When Al4HfNi5 [P4/mmm] is calculated with PBEsol, the formation energy is -0.61 eV atom⁻¹. We ran optB86b-vdW on AuInTe4 [C2/m] (remark: doubtful: it includes the strain energy of another functional's geometry) and found that its formation energy is -0.10 eV atom⁻¹. We ran LDA on C2Ti2V [R-3m] and found that its formation energy is -0.69 eV atom⁻¹. When RhRuSi2Sr [I-4m2] is calculated with HSE06 (remark: doubtful: it includes the strain energy of another functional's geometry), the formation energy is -0.95 eV atom⁻¹. We ran AM05 on Mg3Sc [P63/mmc] and found that its formation energy is -0.03 eV atom⁻¹. When InNaS2 [R-3m] is calculated with vdW-DF2, the formation energy is -1.07 eV atom⁻¹. We ran r2SCAN+D3(BJ) on BaCdO2 [P3121] and found that its formation energy is -2.02 eV atom⁻¹. We ran r²SCAN on Al2Mo3TaTi4 [P4mm] and found that its formation energy is -0.28 eV atom⁻¹. When BeCdGe2P4 [I-4] is calculated with LDA (remark: doubtful: it includes the strain energy of another functional's geometry), the formation energy is -0.15 eV atom⁻¹. When LaO4P [I41/a] is calculated with rMS-RPBEl, the formation energy is -2.86 eV atom⁻¹. Experiment gives LaO4P (monoclinic, P21/c) a formation enthalpy of -1912.5 kJ/mol (298 K). When GaKSi [P63/mmc] is calculated with PET-MAD-S 1.6 (machine-learned potential), the formation energy is -0.21 eV atom⁻¹. We ran r2SCAN+rVV10 on NbS2Te2W [P-6m2] and found that its formation energy is -0.68 eV atom⁻¹. When AlPdZr [P63/mmc] is calculated with r²SCAN, the formation energy is -0.71 eV atom⁻¹. When Ca2AlIn3O8 [Pm] is calculated with MACE-MPA-0 (machine-learned potential), the formation energy is -2.31 eV atom⁻¹. When B2Ni2Y [C2/c] is calculated with MACE-MPA-0 (machine-learned potential), the formation energy is -0.56 eV atom⁻¹. When AlGa4In2Sb7 [Imm2] is calculated with LDA, the formation energy is -0.13 eV atom⁻¹. We ran AM05 on N2TaTi [Cmc21] and found that its formation energy is -1.63 eV atom⁻¹. We ran WC on CaNbO6Sb [Cm] (remark: doubtful: it includes the strain energy of another functional's geometry) and found that its formation energy is -2.37 eV atom⁻¹. We ran r²SCAN on Na2SrSiO4 [I-42m] and found that its formation energy is -2.71 eV atom⁻¹. We ran PBEsol on Ag3In2GaO6 [C2/m] and found that its formation energy is -1.14 eV atom⁻¹. We ran r2SCAN+rVV10 on CuLa2Ni2 [Immm] and found that its formation energy is -0.24 eV atom⁻¹. We ran AM05 on CaMg2Au2 [I4/mmm] and found that its formation energy is -0.56 eV atom⁻¹. When As4Hf3 [I-43d] is calculated with PET-OMAD-S (machine-learned potential), the formation energy is -0.86 eV atom⁻¹. When B2 AlNi [Pm-3m] is calculated with SCAN (remark: doubtful: it includes the strain energy of another functional's geometry), the formation energy is -0.79 eV atom⁻¹. In the lab, it shows a formation enthalpy of -132.6 kJ/mol (solution calorimetry).